Calculated properties

hybrid DFT (HSE06) predicts that orthorhombic FeSeS (Pmn21, No. 31) has a calculated min. direct gap of 2.30 eV.

hybrid DFT (HSE06) gives Na2Cd3SnO6 (P3112) a calculated min. direct gap of 2.33 eV and a density ρ of 6.53 g/cm3.

hybrid DFT (HSE06) gives RuBeSi (Fdd2) a calculated min. direct gap of 2.01 eV.

r²SCANh gives monoclinic Tl2BaO4 (P21/m, No. 11) a calculated min. direct gap of 2.03 eV, a density ρ of 8.51 g/cm3 and a formation energy with respect to competing phases of 30 meV per atom.

hybrid DFT (HSE06) predicts that triclinic Na5AgP6O18 (P1, No. 1) has a calculated min. direct gap of 5.48 eV.

hybrid DFT (HSE06) gives orthorhombic CuSi2N3 (Cmc21, No. 36) a calculated min. direct gap of 3.76 eV.

r²SCANh predicts that cubic Cu3Ti2Ta2O12 (Pn-3, No. 201) has a calculated min. direct gap of 2.79 eV, a density ρ of 6.85 g/cm3 and a formation energy with respect to competing phases of 5 meV per atom.

hybrid DFT (HSE06) gives cubic hafnium(IV) nitride (I-43d, No. 220) a calculated min. direct gap of 1.95 eV and a calculated electronic band gap E_g with SOC included of 1.83 eV. In experiments on Hf3N4 (I-43d), the band gap is 2.05 eV (soft X-ray absorption and emission spectroscopy) and the band gap is 1.8 eV (cubic (c-Hf3N4)).

r²SCANh predicts that trigonal Mg2Ti3O8 (P31c, No. 159) has a calculated min. direct gap of 4.38 eV, a density ρ of 3.76 g/cm3 and a formation energy with respect to competing phases of 49 meV per atom.

hybrid DFT (HSE06) predicts that Rb4TeO5 (P-1) has a calculated min. direct gap of 3.35 eV.

hybrid DFT (HSE06) predicts that 2H-WTe2 (P63/mmc) has a calculated min. direct gap of 1.36 eV.

hybrid DFT (HSE06) gives Bi8TiF6 (P1) a calculated min. direct gap of 0.92 eV.

hybrid DFT (HSE06) gives orthorhombic LaYAl2O6 (Pmc21, No. 26) a calculated min. direct gap of 6.53 eV, a density ρ of 5.95 g/cm3 and a formation energy with respect to competing phases of 27 meV per atom.

hybrid DFT (HSE06) gives SnSi (F-43m) a calculated min. direct gap of 1.32 eV, a calculated electronic band gap E_g with SOC included of 0.97 eV, a density ρ of 4.49 g/cm3 and a formation energy with respect to competing phases of 146 meV per atom.

PBE0 gives trigonal Sr2SF2 (P-3m1, No. 164) a calculated min. direct gap of 5.40 eV, a calculated electronic band gap E_g with SOC included of 5.34 eV, a density ρ of 3.93 g/cm3 and a formation energy with respect to competing phases of 28 meV per atom.

DFT (r2SCAN) predicts that ferroelectric lithium niobate has a calculated min. direct gap of 4.08 eV. Experimentally, it has a smallest direct gap of 4.0 eV (single crystal, 298 K, direct transition).